First-principles data

Pt4Cu(101) surface (I4/m, #87), film 9.8 angstroms in thickness by DFT-r2SCAN → density of states within about 0.2 eV of the Fermi level 1.332 states/eV per atom
ZrGe2N4 (R3m, #160) by DFT-HSE06 → calculated widest gap near the Fermi level 2.073 eV, calculated gap between filled and empty levels 2.073 eV
NbV3Te8 (R-3m), sheet, 2 layers by rVV10 → cleavage energy 0.35 J/m2
stannite Cu2ZnGeSe4 (I-42m, #121), Li-on-Zn substitution, site fraction 1/4 by rev-vdW-DF2 → calculated gap between filled and empty levels 0.000 eV
SrCoRuGe2 (I-4m2, #119), Ir-on-Co substitution, site fraction 1/5 by DFT-r2SCAN → substitution energy -1.09 eV
Ti4IrAu (P4/mmm, #123) by BLYP (remark: doubtful: it includes the strain energy of another functional's geometry) → energy of formation -0.53 eV/atom
PbHfO3 (R-3) by DFT-PBEsol → calculated band gap 2.93 eV; vs experimental value: PbHfO3 (perovskite, Pbam): band gap = 3.4 eV (optical measurement)
Mg2YPd5 (I4/mmm, #139) by DFT-r2SCAN → density of states within about 0.4 eV of the Fermi level 0.314 states/eV per atom